Simulation summary

formula, space group, case, theory, result, expt.
w-BN, -, -, PET-MAD-S 1.6+D3(BJ) (machine-learned potential), mean atomic volume 5.8 Å3/atom, BN (F-43m): volume 5.91 Å³/atom (diffraction)
Tl, P63/mmc, "(0001) surface, 13.9 Å film", GGA-PBE, specific surface energy 0.29 J/m², Tl (phase not stated): mean surface energy 0.562 J/m² (525 to 559 K)
RuRhAl2, P4/mmm, "Au substituting for Rh, 12.5% Au", GGA-PBE, density of states N(E) averaged over approximately EF ± 0.4 eV 0.316 states/eV per atom, -
Fe₂SSe, "P4mm, #99", -, rev-vdW-DF2, enthalpy of formation -0.46 eV/atom, -